Simulation summary

We ran PBE on rhombohedral MnZnSe2 (R3m) (remark: not the ground state) and found that its formation energy is -0.54 eV per atom.
When TiBiO3 (Pm-3m) is calculated with LDA (remark: doubtful: it includes the strain energy of another functional's geometry), the formation energy is -2.33 eV per atom.
When rhombohedral ordered Sb1.5As3.5Ga2 (R3m) is calculated with revPBE+D3(BJ) (remark: doubtful: it includes the strain energy of another functional's geometry), the formation energy is -0.05 eV per atom.
We ran r²SCAN on trigonal Hf5TiC2N4 (P-3m1) (remark: doubtful: it includes the strain energy of another functional's geometry) and found that its formation energy is -1.63 eV per atom.
When WMoGeSi3 (Amm2) is calculated with WC, the formation energy is -0.37 eV per atom.
We ran LDA on NaCl-type ScS and found that its formation energy is -2.17 eV per atom. In experiments on ScS (Fm-3m), the formation enthalpy is -413 kJ/mol (powder, 298 K, mass-loss Knudsen effusion).
We ran r²SCAN on orthorhombic K2AgNbS4 (Fddd) and found that its formation energy is -1.19 eV per atom.
We ran PW91 on cubic Li2RhGa (F-43m) and found that its formation energy is -0.49 eV per atom.
When NbW3Te8 (Pmm2) is calculated with optB88-vdW, the formation energy is -0.15 eV per atom.
When trigonal Ge2BiGaSe5 (P3m1) is calculated with r2SCAN+rVV10, the formation energy is -0.31 eV per atom.
We ran r²SCAN on tetragonal WSeO6 (P4mm) (remark: doubtful: it includes the strain energy of another functional's geometry) and found that its formation energy is -1.15 eV per atom.
When monoclinic HfWO5 (Pm) is calculated with PBE (remark: doubtful: it includes the strain energy of another functional's geometry), the formation energy is -2.74 eV per atom.
We ran r²SCAN on monoclinic Ti3NbSi8 (Cm) and found that its formation energy is -0.52 eV per atom.
When orthorhombic AlInB2Sb4 (P222) is calculated with LDA (remark: doubtful: it includes the strain energy of another functional's geometry), the formation energy is 0.58 eV per atom.
When orthorhombic TiAl2N3 (Pmmn) is calculated with MACE-MPA-0 (machine-learned potential), the formation energy is -1.35 eV per atom.
We ran r²SCAN on tetragonal TiO2 (I4/m) (remark: doubtful: it includes the strain energy of another functional's geometry) and found that its formation energy is -3.29 eV per atom. Measurements on TiO2 (rutile, P42/mnm) find a formation enthalpy of -944 kJ/mol (298 K).